Calculations on trigonal Sc$_2$Ge$_2$S$_5$ in P-3m1, trigonal with DFT-LDA yield a V/N of 19.5 Å³ per atom.
Calculations on MgB2Cl8 in P-3m1 with PET-OMat-S+D3(BJ) (machine-learned potential) yield a V/N of 24.5 Å³ per atom.
With r2SCAN meta-GGA, we obtain for YMn3Nb3Ge6 in P6mm (remark: doubtful) a V/N of 17.4 Å³ per atom.
Calculations on NiAs-type chromium monoantimonide in P6$_3$/mmc, hexagonal with revTPSS yield a V/N of 19.6 Å³ per atom. Measurements on CrSb (P63/mmc) find a volume of 19.88 Å³/atom (diffraction).
With r2SCAN meta-GGA, we obtain for hexagonal Ag$_2$V$_3$S$_6$Te in P-62m, hexagonal (-1.2% [1-100] uniaxial strain) a V/N of 17.6 Å³ per atom. Experimentally, unstrained Ag2V3S6Te (P-62m) has a volume of 17.74 Å³/atom (293 K, diffraction).
Calculations on trigonal InGaPAs in P3m1, trigonal (under biaxial strain of +3% in the (0001) plane) with GFN1-xTB (tight binding) yield a V/N of 25.6 Å³ per atom.
Calculations on orthorhombic HfWTi$_2$O$_8$ in Imm2, orthorhombic with DFT (PBEsol) yield a V/N of 11.1 Å³ per atom.
Calculations on orthorhombic NbZr$_3$O$_8$ in Pmm2, orthorhombic with DFT-LDA yield a V/N of 10.6 Å³ per atom.
Calculations on hexagonal GaP (gallium monophosphide) in P-6m2, hexagonal with PW91 yield a V/N of 18.1 Å³ per atom. When GaP (F-43m) is measured, the volume is 20.24 Å³/atom (diffraction).
With CHGNet 0.3.0 (machine-learned potential), we obtain for Li6NBr3 in I4/m (-3% uniaxial strain along [100]) a V/N of 17.9 Å³ per atom. When unstrained Li6NBr3 (Fm-3m) is measured, the volume is 17.59 Å³/atom (diffraction).
Calculations on C15 NbCo$_2$ (under biaxial strain of -1% in the (001) plane) with PET-MAD-S 1.6 (machine-learned potential) yield a V/N of 12.2 Å³ per atom. Measurements on unstrained NbCo2 (Fd-3m) find a volume of 12.95 Å³/atom (diffraction).
With DFT (PBE), we obtain for MgGeN2 in P3m1 (+1% biaxial strain in the (0001) plane) a V/N of 12.5 Å³ per atom.
Calculations on orthorhombic BaHfInSn$_2$ in Cmmm, orthorhombic with PET-OMAD-S (machine-learned potential) yield a V/N of 28.3 Å³ per atom.
Calculations on LiMg in P4/mmm with r2SCAN meta-GGA yield a V/N of 20.3 Å³ per atom.
Calculations on W (wolfram) with r2SCAN meta-GGA yield a V/N of 15.9 Å³ per atom. Experiment gives W (Im-3m) a volume of 15.85 Å³/atom (298 K, diffraction).
With DFT-LDA, we obtain for W2MoGeSi5 in Fmm2 (+2.4% biaxial strain in the (001) plane) a V/N of 13.9 Å³ per atom.
Calculations on monoclinic CdZn$_3$Se$_2$Te$_2$ in Pm, monoclinic (under 0.5 GPa) with Stillinger-Weber (force field) yield a V/N of 26.5 Å³ per atom.
With DFT (PBEsol), we obtain for trigonal CaMn$_2$Sb$_2$ in P-3m1, trigonal (under 4 GPa) a V/N of 22.4 Å³ per atom.
Calculations on nickeline (nickel monoarsenide) in P6$_3$/mmc, hexagonal with DFT-LDA yield a V/N of 13.5 Å³ per atom. In experiments on it, the volume is 14.07 Å³/atom (diffraction).
With DFT (PBEsol), we obtain for AgCd2AlTe4 in Pm a V/N of 32.1 Å³ per atom.
Calculations on hexagonal InGa$_2$N$_3$ in P6$_3$mc, hexagonal with GFN1-xTB (tight binding) yield a V/N of 14.3 Å³ per atom.
Calculations on rock-salt InN in Fm-3m with SCAN yield a V/N of 12.5 Å³ per atom. In the lab, InN (P63mc) shows a volume of 15.39 Å³/atom (diffraction).
Calculations on hexagonal NbMoS$_2$Se$_2$ in P-6m2, hexagonal (under biaxial strain of -1.5% in the (0001) plane) with rev-vdW-DF2 yield a V/N of 19.3 Å³ per atom.
Calculations on trigonal Ga$_2$AlP$_3$ in P3m1, trigonal with PET-MAD-S 1.6 (machine-learned potential) yield a V/N of 20.3 Å³ per atom.
Calculations on HfTaSi2 in R-3m (+1% uniaxial strain along [11-20]) with PET-OMat-S (machine-learned potential) yield a V/N of 18.1 Å³ per atom.
With PET-MAD-S 1.6 (machine-learned potential), we obtain for monoclinic Ti$_2$SiGe in C2/m, monoclinic (under biaxial strain of -1% in the (001) plane) a V/N of 15.0 Å³ per atom.
With DFT (PBE), we obtain for trigonal Ti$_3$Ta$_5$C$_4$ in P3m1, trigonal a V/N of 13.5 Å³ per atom.
With PET-OMat-S (machine-learned potential), we obtain for orthorhombic NbMoO$_5$ in Amm2, orthorhombic a V/N of 14.1 Å³ per atom.
With revPBE, we obtain for rock-salt scandium(III) nitride in Fm-3m, cubic a V/N of 11.6 Å³ per atom. Experiment gives it a volume of 10.94 Å³/atom (diffraction).
With DFT (PBE), we obtain for rhombohedral InAlPAs in R3m, rhombohedral a V/N of 24.8 Å³ per atom.
Calculations on KTaO3 in Pm-3m with DFT-LDA yield a V/N of 12.3 Å³ per atom. Measurements on it find a volume of 12.69 Å³/atom (298 K, diffraction).
Calculations on trigonal GaAlNAs in P3m1, trigonal with DFT (PBE) yield a V/N of 16.6 Å³ per atom.